DFT results

crystal & symmetry & case & method & remark & result & observed \\
\hline
ideal β-cristobalite SiO$_{2}$ & - & ε = +2.4% along [001], all other strain components zero & PBE+D3(BJ) & doubtful & direction-averaged hole mass m$_{h}$ (harmonic mean) 1.332 m_0 & - \\
CoPd3Si8 & Cmmm & - & PBE & - & calculated electronic band gap 0.00 eV & - \\
VZn$_{2}$Al & P4/mmm, no. 123 & -2% biaxial strain parallel to (100) & r²SCAN & - & electronic density of states near the Fermi level (within about 0.2 eV) 0.298 states/eV per atom; mean magnitude of the group velocity on the Fermi surface 4.953 10⁵ m/s & - \\
WMn & Pm$\bar{3}$m, no. 221 & - & PBEsol & not the ground state; without LO-TO splitting & top zone-centre optical mode 148 1/cm & - \\
MgPtAgGa & F-43m & - & PBE & - & electronic density of states near the Fermi level (within about 0.2 eV) 0.327 states/eV per atom; mean magnitude of the group velocity on the Fermi surface 9.992 10⁵ m/s & - \\
La$_{3}$ReO$_{8}$ & Cmcm, no. 63 & - & r²SCAN & - & calculated E$_{g}$ (direct) 2.178 eV & - \\
zinc-blende InN & - & +2% biaxial strain parallel to (111) & PET-MAD-S 1.6 (machine-learned potential) & - & lowest ω$_{opt}$(Γ) (< 0 if imaginary) 434.9 1/cm & - \\
BaGe & P6$_{3}$/mmc, no. 194 & input structure: wurtzite (B4) & PBE & - & atomic volume 49.3 Å³ per atom & BaGe (Cmcm): volume = 32.45 Å³/atom (diffraction) \\
ordered MnPS$_{1.5}$Se$_{1.5}$ & R3, no. 146 & +3% (0001) biaxial strain, out-of-plane dimension fixed & vdW-DF-cx & - & maximum local spin moment 4.292 μB & unstrained MnPS1.5Se1.5 (alloy, layered rhombohedral, MnPSe3 type, R-3): ordered moment = 4.37 μB (for Mn, 15 K, neutron magnetic PDF) \\
1T-SnSe$_{2}$ & P$\bar{3}$m1, no. 164 & - & PBE+D3(BJ) & - & elastic stiffness constant C$_{33}$ 30.99 GPa; elastic stiffness constant C$_{44}$ 10.77 GPa; Voigt-Reuss-Hill Poisson ratio ν$_{VRH}$ 0.260 & - \\
WPtS$_{4}$ & P2/m, no. 10 & - & rVV10 & - & electronic density of states near the Fermi level (within about 0.2 eV) 0.489 states/eV per atom & - \\
TiSi$_{3}$O$_{8}$ & R3m, no. 160 & ε = -4.5% along [1$\bar{1}$00], all other strain components zero & PBEsol & - & calculated E$_{g}$ (direct) 4.165 eV & - \\
BaPbHf2O6 & Pmm2 & - & r²SCAN & doubtful: it includes the strain energy of another functional's geometry & ΔH$_{f}$ -3.18 eV per atom & - \\
Pb2AlTaO6 & P4/mmm & -1% biaxial strain in the (001) plane & PBE & without LO-TO splitting & top zone-centre optical mode 682 1/cm & - \\
Zr$_{3}$Al$_{3}$C$_{5}$ & P6$_{3}$/mmc, no. 194 & -1.2% biaxial strain parallel to (11$\bar{2}$0) & PET-OMat-S (machine-learned potential) & - & atomic volume 12.1 Å³ per atom & - \\
BaNb3O6 & R3m & +1% uniaxial strain along [0001] & PBEsol & - & mean transverse normal strain -0.121 % & - \\
ordered InP$_{0.5}$As$_{0.5}$ & P3m1, no. 156 & 33% unlike-species pairs, P3m1 ordering & PBE & doubtful: it includes the strain energy of another functional's geometry & E$_{rel}$ (reference: P3m1 ordering, 17% unlike pairs) 0.525 meV atom⁻¹ & - \\
1T-RhTe$_{2}$ & P$\bar{3}$m1, no. 164 & +1.2% biaxial strain parallel to (0001) & PET-MAD-S 1.6 (machine-learned potential) & - & ΔE vs. the undeformed cell 1.305 meV atom⁻¹; direction-averaged in-plane stress σ$_{ip}$ (positive for tension) 0.610 GPa & - \\
B1 HfC & - & - & rVV10 & - & atomic volume 12.8 Å³ per atom & - \\
GeBi$_{2}$Sb$_{2}$Te$_{7}$ & P$\bar{3}$m1, no. 164 & - & r²SCAN & - & direction-averaged hole mass m$_{h}$ (harmonic mean) 0.048 m_0 & - \\
Hf$_{3}$CN$_{2}$ & P$\bar{3}$m1, no. 164 & -1% uniaxial deformation along [0001] & LDA & - & atomic volume 11.4 Å³ per atom & - \\
ordered CsI$_{0.5}$Br$_{0.5}$ & Fm$\bar{3}$m, no. 225 & - & WC & - & calculated E$_{g}$ (direct) 4.219 eV & - \\
BeCe$_{2}$As$_{2}$Te & P$\bar{6}$m2, no. 187 & pressure: 6 GPa & PBEsol & doubtful & electronic density of states near the Fermi level (within about 0.2 eV) 2.011 states/eV per atom; near-E$_{F}$ spin polarization 83.97 % & - \\
NbSe$_{2}$ & - & atomically thin sheet, lattice fixed to that of NbS$_{2}$ & PBEsol & - & vacuum work function 5.44 eV & - \\
K$_{4}$Sb$_{2}$O$_{5}$ & Amm2, no. 38 & -3.6% uniaxial deformation along [001] & PET-OMat-S (machine-learned potential) & - & atomic volume 21.3 Å³ per atom & - \\
B2 MgSc & - & initial space group: Pmma & PET-OMat-S (machine-learned potential) & - & atomic volume 23.3 Å³ per atom & - \\
ordered Cd$_{0.5}$Hg$_{0.5}$Te & P$\bar{4}$m2, no. 115 & pressure: 3 GPa & Stillinger-Weber (force field) & - & atomic volume 31.7 Å³ per atom & - \\
MgZnO2 & P3m1 & -2% biaxial strain in the (0001) plane & LDA & - & electron effective mass m* 0.29 m_0 & - \\
ScCu$_{4}$In$_{3}$O$_{8}$ & C2/m, no. 12 & - & PBE & - & calculated electronic band gap 0.64 eV & - \\
Li13Sn5 & P-3m1 & +1.6% uniaxial strain along [1-100] & PBEsol & - & atomic volume 17.7 Å³ per atom & unstrained Li13Sn5 (P-3m1): volume = 18.20 Å³/atom (diffraction) \\
ordered Nb$_{0.5}$Ta$_{0.5}$C & P4/mmm, no. 123 & - & PBE & - & ρ 11.02 g/cc; nearest-neighbor distance averaged over all atoms 2.237 Å; cell parameter a 3.168 Å; lattice parameter c 4.474 Å; mean bond length between the Nb site and its 6 nearest neighbours 2.239 Å & - \\
HfCl$_{3}$ & P6$_{3}$/mcm, no. 193 & pressure: 0.5 GPa & r2SCAN+D3(BJ) & - & relative volume change -2.969 % & - \\